Simulation summary

LDA predicts that a 2D form of MoSeTe in P-3m1 (4 ML) has an electron affinity of 4.75 eV. PBEsol gives Pd2Si in Pnma a density of states within about 0.4 eV of the Fermi level of 0.192 states/eV per atom. PBE+D3(BJ) gives a sheet of monoclinic InSe in C2/m (2 layers) an electron affinity of 3.99 eV. Measurements on InSe (layered, R3m) find an electron affinity of 4.45 eV (few layers). LDA predicts that Cs2TiBrI4Cl in Cm has a formation energy of -1.65 eV/atom. r²SCAN+rVV10 gives P substituting for Se (next to 1 Mo and 2 W) in a sheet of WMoS2Se2 (1 in 12) a computed widest gap near the Fermi level of 1.514 eV and a computed gap between filled and empty levels of 0.000 eV. PBEsol predicts that As2Nb in C2/m has a volume of 17.7 Å³/atom. In experiments on As2Nb (C2/m), the volume is 18.01 Å³/atom (295 K, diffraction). PBEsol gives the CuZr2 (110) surface in C2/m (9.0 Å thick film) a mean distance to the nearest neighbour of 2.618 Å, a distance between the film's outermost nuclei of 8.019 Å and a shortest distance between two atoms of 2.457 Å. HSE06@PBE gives the AsGa3P2 (11-20) surface in P3m1 (7.9 Å thick film) an ionization potential of 5.65 eV.